First-principles data

anatase (titania) by B3LYP → calculated VBM–CBM gap 3.88 eV; vs lab value: band gap = 3.2 eV (anatase)
HfTiVN3 (space group P-3m1, trigonal), P-3m1 atomic arrangement with 33% mixed pairs by r2SCAN meta-GGA → heat of formation -1.69 eV per atom
gray antimony (Sb) by DFT (PBE) → length of lattice vector a 4.376 Å, c-axis lattice parameter 11.53 Å, crystal density 6.346 g/cc, average nearest-neighbour interatomic distance 2.950 Å; vs lab value: a = 4.3, c = 11.252 Å (A7, alpha-arsenic type), density = 6.68 g/cm³ (grey, 293 K)
CoPt7Ni6 (space group C2/m), +1.5% uniaxial strain along [001] by DFT-LDA → mean density of states in a window of roughly ±0.4 eV centred on EF 1.520 states/eV per atom, spin polarisation near the Fermi level -25.43 %, maximum spin magnetic moment on a single atom 1.771 μ_B, strain-induced change in total energy 1.948 meV atom⁻¹, axial stress under uniaxial loading (tensile positive) 3.323 GPa
SbAsV2O8 (space group P1, triclinic) by DFT (PBEsol) → V/N 11.6 Å^3/atom
Pb2ZrTiO6 (lead zirconate titanate 50/50) (space group I4mm, tetragonal), -2% isotropic strain within the (100) plane by DFT (PBEsol) → c-axis lattice parameter 8.132 Å, crystal density 8.295 g/cc, average nearest-neighbour interatomic distance 2.053 Å, minimum distance from Ti to its nearest neighbors 1.838 Å, largest Ti–ligand distance in the first coordination shell 2.097 Å, strain component in the direction normal to (100) 1.535 %
MoO2 (space group I41/amd) by r²SCAN+D3(BJ) → magnetization M 0.67 Bohr magnetons per atom
CdHgZn2S4 (space group Cm), -3% biaxial strain in the (100) plane by DFT (PBEsol) → largest Hg–ligand distance in the first coordination shell 2.510 Å, strain component in the direction normal to (100) 2.361 %
Pb2P2S7 (space group C2, monoclinic), uniaxial [001] strain of -1% by DFT (PBE) → calculated lowest direct bandgap 1.944 eV
ZrTiS4 (space group P21212) by r²SCAN+rVV10 → ΔE (vs. P4/nbm phase) -126.1 meV atom⁻¹
rock-salt titanium mononitride (space group Fm-3m, cubic) by DFT (PBE) → mean density of states in a window of roughly ±0.2 eV centred on EF 0.409 states/eV per atom, average band velocity magnitude at EF 7.222 10⁵ m/s, G_Hill 186.3 GPa, polycrystalline Young's modulus (Hill) 456.2 GPa, C11 573.6 GPa, C12 127.3 GPa; vs lab value: shear modulus = 192 GPa (cubic), Young's modulus = 440 GPa, C11 = 625 GPa (cubic), C12 = 171 GPa (cubic)
SiGe (space group Pmna, orthorhombic), shear strain of +1.5% between the [100] and [010] directions by DFT (PBE) (remark: without LO-TO splitting) → ω_max(Γ) 477 1/cm; vs lab value: Si0.5Ge0.5 (diamond-type random alloy, Fd-3m): highest zone-centre phonon = 490 cm⁻¹ (film, 300 K, Raman scattering)